Simulation summary

GeI<sub>2</sub>La<sub>2</sub> (space group R-3m, No. 166) | r2SCAN+D3(BJ) | volume: 37.6 Å³ per atom [experimental value: volume = 37.51 Å³/atom (diffraction)]
rocksalt hafnium nitride | DFT (PBEsol) | bulk modulus: 294 GPa [experimental value: bulk modulus = 260 GPa]
Cd<sub>2</sub>OS (space group P4/mmm, No. 123), (110)-plane biaxial strain: +0.5% | r2SCAN+D4 | calculated smallest direct gap: 1.510 eV
CdO<sub>8</sub>W<sub>2</sub>Zn (space group P2, No. 3), same cell size and shape as MgZnW<sub>2</sub>O<sub>8</sub> | HSE06@PBE | calculated band gap: 4.64 eV
Cl<sub>2</sub>LiNaO<sub>8</sub> (space group Amm2, No. 38), (100)-plane biaxial strain: +1.2% | PET-OMat-S (machine-learned potential) | energy relative to the unstrained cell: 0.465 meV/atom | mean in-plane stress, positive in tension: 0.403 GPa
As<sub>3</sub>In<sub>5</sub>P<sub>2</sub> (space group R3m, No. 160) | GFN1-xTB (tight binding) | volume: 27.4 Å³ per atom
NaSn2 (space group I4/mmm) | DFT (PBEsol) | volume: 26.9 Å³ per atom [experimental value: NaSn2 (C2/m): volume = 28.91 Å³/atom (150 K, diffraction)]
CoTe (cobalt(II) telluride) (space group P6<sub>3</sub>/mmc, No. 194) | DFT (PBEsol) | volume: 16.7 Å³ per atom
rorisite (CaClF) | DFT (PBE) | bulk modulus: 46 GPa
sillimanite (Al<sub>2</sub>O<sub>5</sub>Si) | DFT (PBEsol) | lattice constant a: 7.694 Å | lattice constant b: 5.790 Å | lattice constant c: 7.518 Å | density: 3.214 g/cm³ | mean distance to the nearest neighbour: 1.685 Å | shortest distance from O to its first shell of neighbours: 1.588 Å [experimental value: a = 7.49 Å (sillimanite, approximate, on the paper's own axes), density = 3.2 g/cm³ (sillimanite)]
BaO<sub>6</sub>SrZr<sub>2</sub> (space group Imm2, No. 44), pressurized to 20 GPa | DFT (LDA) | calculated smallest direct gap: 3.624 eV
In<sub>2</sub>MoO<sub>6</sub>Ti (space group P4/mmm, No. 123) | DFT (PBE) | energy of formation: -1.78 eV per atom
TiSiO4 (space group C2/m) | DFT (r2SCAN) | volume: 10.0 Å³ per atom
MnCl<sub>2</sub> (manganese(II) chloride) (space group C2/m, No. 12), uniaxially strained by -1% along [100] | vdW-DF-cx | volume: 21.4 Å³ per atom
C<sub>2</sub>N<sub>3</sub>Ti<sub>5</sub> (space group I4/mmm, No. 139), (110)-plane biaxial strain: +0.5% | DFT (PBEsol) | density of states within about 0.2 eV of the Fermi level: 0.336 states/eV per atom | energy relative to the unstrained cell: 0.957 meV/atom | mean in-plane stress, positive in tension: 3.303 GPa
LaOs<sub>3</sub>Si<sub>2</sub> (space group P6/mmm, No. 191), uniaxially strained by +1% along [11-20] | DFT (PBEsol) | uniaxial stress, positive in tension: 1.495 GPa